Calculations on YSAt [P21/m, monoclinic] (on the lattice of BiSAt) with DFT-r2SCAN (remark: without LO-TO splitting) yield a top optical phonon of 278 cm⁻¹.

Calculations on 3R-NbS2 [R3m] (+1.5% shear strain between [11-20] and [0001]) with GFN1-xTB (tight binding) (remark: doubtful: it relaxed to a cell whose proportions differ from the given one's by over 8%) yield a lowest optical phonon at the zone centre (negative if imaginary) of 151.2 cm⁻¹.

Calculations on NbFe5 [F-43m, cubic] (at 6 GPa) with DFT-PBEsol yield a volume of 11.6 Å³ per atom.

With DFT-PBEsol, we obtain for SrGeBr6 [Fm-3m, cubic] a Poisson's ratio (Hill average) of 0.383.

Calculations on CaCN2 [R-3m] with DFT-r2SCAN yield a highest zone-centre vibration of the computed cell of 2102 cm⁻¹.

Calculations on chalcopyrite GaAlN2 (-0.75% biaxial strain in the (001) plane) with DFT-PBEsol yield an energy relative to the unstrained cell of 1.172 meV/atom and a mean in-plane stress, positive in tension of -2.044 GPa.

With HSEsol, we obtain for Rh4PtAl5 [P4/mmm] a density of states within about 0.2 eV of the Fermi level of 0.204 states/eV per atom.

Calculations on Ag2BrICl2 [P1] with r2SCAN+D3(BJ) yield an energy of formation of -0.49 eV per atom.

Calculations on TaTiSi [I4/mmm, tetragonal] with DFT-r2SCAN yield a volume of 15.5 Å³ per atom.

Calculations on V2CrFe [Fm-3m] with DFT-PBEsol yield a lowest optical phonon at the zone centre (negative if imaginary) of 251.6 cm⁻¹.

Calculations on Cd4HgSeTe4 [R3m, rhombohedral] with r2SCANh yield a volume of 33.7 Å³ per atom.

Calculations on Ru3PtCu2Al6 [I4mm, tetragonal] with DFT-r2SCAN yield a density of 8.214 g/cm³, a mean distance to the nearest neighbour of 2.552 Å, a lattice constant a of 4.275 Å, a lattice constant c of 17.42 Å, a mean distance from Ru to its 14 nearest neighbours of 2.751 Å and a mean distance from Pt to its 14 nearest neighbours of 2.783 Å.

Calculations on In2Ga2S5Se [C2, monoclinic] (-4.5% uniaxial strain along [100], other dimensions held) with DFT-HSE06 yield a computed band gap of 1.31 eV.

Calculations on PbGe2Si7 [R3m, rhombohedral] with DFT-HSE06 yield a density of states within about 0.2 eV of the Fermi level of 0.070 states/eV per atom.

With HSE06+D3(BJ), we obtain for AlGa3Se4F4 [P3m1] (on the lattice of AlGa3S4F4) a computed band gap of 4.14 eV.

With DFT-r2SCAN, we obtain for HfZr4 [Immm] (-1% biaxial strain in the (010) plane) a density of states within about 0.2 eV of the Fermi level of 0.806 states/eV per atom, an energy relative to the unstrained cell of 3.010 meV/atom and a mean in-plane stress, positive in tension of -2.133 GPa.

Calculations on AlGeSb [P-3m1, trigonal] with DFT-HSE06 yield a computed band gap of 0.00 eV.

Calculations on CaF2-type nickel disilicide (-2.25% biaxial strain in the (110) plane) with DFT-HSE06 yield a density of states within about 0.2 eV of the Fermi level of 0.230 states/eV per atom, a mean Fermi velocity of 7.340 10⁵ m/s, an energy relative to the unstrained cell of 8.530 meV/atom and a mean in-plane stress, positive in tension of -5.063 GPa.

Calculations on Zr2V2SnGe [Imma, orthorhombic] with DFT-r2SCAN yield a volume of 18.3 Å³ per atom.

With DFT-r2SCAN, we obtain for YIn2S3 [P-3m1] (on the lattice of YSc2S3) (remark: without LO-TO splitting) a top optical phonon of 287 cm⁻¹.

With MS1, we obtain for Zr2N2O [I4/mmm, tetragonal] a volume of 17.8 Å³ per atom.

With MACE-MPA-0 (machine-learned potential), we obtain for TaTiCo6 [P4/mmm, tetragonal] a shear modulus (Hill average) of 97.39 GPa, a Young's modulus (Hill average) of 253.2 GPa, an elastic constant C11 of 298.2 GPa, an elastic constant C12 of 162.9 GPa, an elastic constant C13 of 178.2 GPa and an elastic constant C33 of 263.7 GPa.

Calculations on calcium tungstate [I41/a, tetragonal] (+3% uniaxial strain along [001], other dimensions held) with SevenNet-l3i5 (machine-learned potential) (remark: without LO-TO splitting) yield a top optical phonon of 850 cm⁻¹. Measurements on unstrained CaWO4 (scheelite, I41/a) find a highest zone-centre phonon of 912 cm⁻¹ (quoted from earlier observation).

Calculations on Ca2PH [P-3m1, trigonal] with SCAN+rVV10 yield a mean electron mass of 0.72 electron masses.

Calculations on WPd3 [I4/mmm, tetragonal] (at 2.5 GPa) with r2SCAN+D3(BJ)-ATM yield a density of states within about 0.2 eV of the Fermi level of 0.605 states/eV per atom and a mean Fermi velocity of 4.244 10⁵ m/s.

Calculations on GdYBi [I4/mmm] with HISS yield a volume of 30.0 Å³ per atom.

Calculations on Ba2Y2Ag2S2TeSe3 [Cm, monoclinic] with DFT-PBEsol yield a bulk modulus of 52 GPa.

Calculations on TiZr2N [Immm, orthorhombic] (on the lattice of HfZr2N) with DFT-r2SCAN yield a mean distance to the nearest neighbour of 2.222 Å and a mean distance from the Ti site to its 2 nearest neighbours of 2.193 Å.

With DFT-r2SCAN, we obtain for InGa2Al2As5 [I-4m2, tetragonal] an energy of formation of -0.50 eV per atom.

Calculations on K2NaInI4 [P2/m, monoclinic] with DFT (LDA) yield a mean electron mass of 0.43 electron masses.

With PET-OMat-S+D3(BJ) (machine-learned potential), we obtain for Al3As2Sb [I-4m2, tetragonal] a lowest optical phonon at the zone centre (negative if imaginary) of 66.96 cm⁻¹, a mean lattice thermal conductivity at 300 K of 33.02 W/(m K), a lattice thermal conductivity across the c axis at 300 K of 37.61 W/(m K) and a mean lattice thermal conductivity at 300 K with a single isotope of each element of 33.40 W/(m K).

Calculations on ScCdNi4 [F-43m, cubic] (-1% uniaxial strain along [001]) with DFT-HSE06 yield a density of states within about 0.2 eV of the Fermi level of 0.443 states/eV per atom, an energy relative to the unstrained cell of 0.535 meV/atom and a uniaxial stress, positive in tension of -1.335 GPa.